{"compound": "rutile TiO2", "space_group": "P42/mnm", "observed": "volume 10.41 Å³/atom (diffraction)", "method": "GFN1-xTB (tight binding)", "cell volume per atom [Å3/atom]": 9}
{"compound": "antifluorite Mg2C", "method": "DFT-LDA", "cell volume per atom [Å3/atom]": 13}
{"compound": "TiGeSi", "space_group": "C2/c", "system": "(001) in-plane biaxial strain of +1.6%", "method": "DFT (PBEsol)", "density of states within about 0.2 eV of the Fermi energy [states/eV per atom]": 0.357, "strain energy Es [meV atom⁻¹]": 6.089, "direction-averaged in-plane stress σip (positive for tension) [GPa]": 4.556}
{"compound": "Cd2SnSiO6", "space_group": "R3", "method": "AM05", "calculated Eg [eV]": 1.7}